hexagonal Re2C (space group #194) by PBE => a-axis lattice constant 2.862 Å, lattice parameter c 9.899 Å, calculated density 18.19 g/cm^3, average nearest-neighbor distance 2.168 Å, shortest interatomic distance d_min 2.168 Å; vs observed: a = 2.842, c = 9.858 Å (powder XRD)
TiNiSi4 (space group R-3m), Pd substituting for Ni, 1 in 4 by PBEsol => a-axis lattice constant 3.662 Å, lattice parameter c 22.95 Å, mean dopant-site bond length (CN = 8) 2.438 Å, relative change in volume per atom 2.456 %